Formula	Symmetry	System	Method	Remark	Result	measured
Ge₃Si	P6₃mc	-	PET-OMat-S (machine-learned potential)	-	enthalpy of formation 0.02 eV/atom	-
KSbO₃ (potassium metaantimonate)	Pnma	(100) biaxial strain, ε = +2.4%	PET-OMAD-S (machine-learned potential)	doubtful	volume 13.1 A^3/atom	unstrained KSbO3 (R-3): volume 15.11 Å³/atom (diffraction)
hexagonal nickel monosulfide	-	-	DFT-r2SCAN	-	softest optical mode frequency at q = 0 (negative if unstable) 96.61 1/cm	-
LiFeP	P4/nmm	+3% uniaxial strain along [001]	rSCAN	-	D(E) averaged from about 0.2 eV below to about 0.2 eV above EF 0.492 states/eV per atom	-
In2GaAl2N5	R3m	-	DFT-r2SCAN	-	computed minimum direct energy gap 1.085 eV	-
InGaAlP3	P3m1	-	DFT-PBE	-	volume 22.6 A^3/atom	-
zincblende gallium(III) arsenide	-	ε_biax = +2.4% in the (110) plane, all other strains zero	DFT-PBE	-	⟨dNN⟩ 2.518 Å; shortest As–neighbor distance in the first coordination shell 2.518 Å; longest As bond length in the first coordination shell 2.539 Å	-
VW₃MoC₄N	Cm	-	DFT-PBEsol	-	volume 10.0 A^3/atom	-
NbCr₂Si₆	C222	(001) biaxial strain, ε = -2%	DFT-PBEsol	-	volume 12.3 A^3/atom	-
GeSiN2O	P21	+3% biaxial strain in the (100) plane	HSE06@PBE	-	computed E_gap 4.68 eV	-
GaAlPSb	Pmm2	(010) biaxial strain, ε = +1%	DFT-r2SCAN	without LO-TO splitting	highest-frequency Γ mode without LO–TO splitting 392 1/cm	-
KRbY2Cd2As4	Cm	-	DFT-PBEsol	-	hole effective mass (harmonic mean over directions) 0.379 m₀	-
Ca₅ZnO₆	P6̄m2	(0001) biaxial strain, ε = +1.5%	PET-OMat-S (machine-learned potential)	-	E(ε) − E(0) 3.525 meV atom⁻¹; half-trace of the in-plane stress tensor (compression negative) 2.253 GPa	-
PbS	-	sheet	HSE06@PBE	-	ionization energy 4.88 eV	-
Si₂GeO₆	C2	(010) biaxial strain, ε = +0.8%	DFT-PBE	-	volume 13.8 A^3/atom	-
Al₃PSb₂	Imm2	-	DFT (LDA)	-	S-wave velocity of the polycrystalline material 3.079 km s⁻¹; Debye temperature ΘD from the average sound velocity 347.3 K	-
AgCu3OS	R3m	-	DFT-PBE	-	volume 17.2 A^3/atom	-
YAl₂N₃	Cmcm	-	DFT-r2SCAN	-	computed minimum direct energy gap 2.529 eV	-
gahnite (zinc aluminate)	-	-	DFT-PBEsol	-	a-axis length 8.112 Å; ρ 4.562 g cm⁻³; ⟨dNN⟩ 1.927 Å; shortest Al–neighbor distance in the first coordination shell 1.923 Å; longest Al bond length in the first coordination shell 1.923 Å	a = 8.12 Å (gahnite, spinel), density 4.62 g/cm³ (gahnite, 298 K, specific gravity)
rock-salt EuS	Fm-3m	-0.8% uniaxial strain along [111]	DFT-PBE	-	average Fermi velocity 1.461 10⁵ m/s; highest spin moment of any atom 6.562 Bohr magnetons; E(ε) − E(0) 0.473 meV atom⁻¹; uniaxial normal stress (compression negative) -0.597 GPa	-
W₂Pt	Fm3̄m	in the W₂Ni lattice	SevenNet-l3i5 (machine-learned potential)	-	softest optical mode frequency at q = 0 (negative if unstable) 167.0 1/cm	-
CdI2-type magnesium bromide	-	(0001) biaxial strain, ε = -1%	HSE06@PBE	-	computed minimum direct energy gap 5.697 eV	unstrained MgBr2 (P-3m1): band gap 8.2 eV
Li2TaNbO6	P4/m	at 3 GPa	HSE06@PBE	-	computed E_gap 3.90 eV	-
Sn2GeSi2	R3m	-	PET-MAD-S 1.6 (machine-learned potential)	-	volume 26.5 A^3/atom	-
NbTi₂MoC₄	Cmm2	-	DFT-PBEsol	-	volume 10.7 A^3/atom	-
PbO	-	sheet	revPBE	-	computed E_gap 2.40 eV	-
Al₄SbAs₃	P4̄3m	-	DFT-HSE06	-	computed E_gap 1.40 eV	-
SrHfO₃ (strontium hafnate)	Imma	-	PBE0@PBE	-	computed minimum direct energy gap 6.589 eV	SrHfO3 (Pnma): band gap 6.1 eV (film, spectroscopic ellipsometry)
CsGaRe₂O₆	P4/mmm	[100]–[001] shear strain: +2.25%	RPBE	-	D(E) averaged from about 0.2 eV below to about 0.2 eV above EF 0.559 states/eV per atom; spin polarisation near the Fermi level -20.67 %; highest spin moment of any atom 0.131 Bohr magnetons	-
Co₂Ni₂GeSi₃	Pm	-	MACE-MPA-0 (machine-learned potential)	-	VRH shear modulus G 80.83 GPa; Hill-averaged Young's modulus 210.0 GPa	-
zincblende cadmium telluride	F4̄3m	-	DFT-PBE	-	ρ 5.474 g cm⁻³; ⟨dNN⟩ 2.870 Å; a-axis length 6.629 Å; average distance from the Cd site to its 4 nearest neighbors 2.870 Å	density 5.854 g/cm³ (zincblende), a = 6.477 Å (sphalerite, 298 K)
GaAlB₂N₄	P6̄m2	-	MACE-MPA-0+D3(BJ) (machine-learned potential)	without LO-TO splitting	highest-frequency Γ mode without LO–TO splitting 1176 1/cm	-